Simulation summary

With GGA-PBE, we obtain for hexagonal YGaTl (#189) a V/N of 24 Å³ per atom.
Calculations on rock-salt LiCl (Fm-3m) (at 3 GPa) with revPBE+D3(BJ) yield a V/N of 15 Å³ per atom. Experimentally, LiCl (Fm-3m) at ambient pressure has a volume of 17.00 Å³/atom (diffraction).
With GGA-PBEsol, we obtain for TaAg (P4/nmm) a V/N of 17 Å³ per atom.
With revPBE, we obtain for Mg4TiSiO8 (P3m1) a V/N of 12 Å³ per atom.
With LDA, we obtain for monoclinic GaB₂N₂As (#8) ((001) biaxial strain, ε = +1.2%) a V/N of 10 Å³ per atom.
With GGA-PBE, we obtain for monoclinic Nb₃TiO₈ (#12) ((001) biaxial strain, ε = -4.5%) a V/N of 11 Å³ per atom.
Calculations on tetragonal SnSi₂C₃ (#119) ((001) biaxial strain, ε = -1.2%) with GGA-PBEsol yield a V/N of 12 Å³ per atom.
Calculations on tetragonal Fe₃Pt₂Ni₃ (#115) with EAM (force field) yield a V/N of 12 Å³ per atom.